[PBEsol] Au2 Ba1 Ga2 Hf1 (Amm2): atomic volume = 22.2 Å³/atom
[HSE06] Ge7 Si1 (Cm): atomic volume = 22.6 Å³/atom
[AM05] Si1 Ta1 (Cmcm): atomic volume = 14.9 Å³/atom
[PET-OMAD-S (machine-learned potential)] As4 Be1 Cd1 Sn2 (I-4): atomic volume = 24.8 Å³/atom
[optB86b-vdW] Ag1 Au4 Mg2 (I4/mmm): atomic volume = 18.8 Å³/atom
[r2SCAN+SOC] N2 Ti1 V1 W2 (Imm2): atomic volume = 11.5 Å³/atom
[HSE06] Rh2In3Sn (Fmm2): atomic volume = 19.7 Å³/atom
[PBEsol] Ir1 P1 Y1 (P-62m): atomic volume = 16.6 Å³/atom
[OFR2] MgZn5S3Se3 (P3m1), +1.2% biaxial strain in the (0001) plane: atomic volume = 21.7 Å³/atom
[LAK] Al2 Co1 Cu1 Ni1 (P3m1): atomic volume = 13.4 Å³/atom
[SG4] C4 Nb2 Ta1 V1 (R-3m): atomic volume = 10.4 Å³/atom
[PBEsol] A-type lanthanum(III) oxide, +1.5% uniaxial strain parallel to [11-20]: atomic volume = 16.0 Å³/atom [observed: unstrained La2O3 (Ia-3): volume = 18.62 Å³/atom (diffraction)]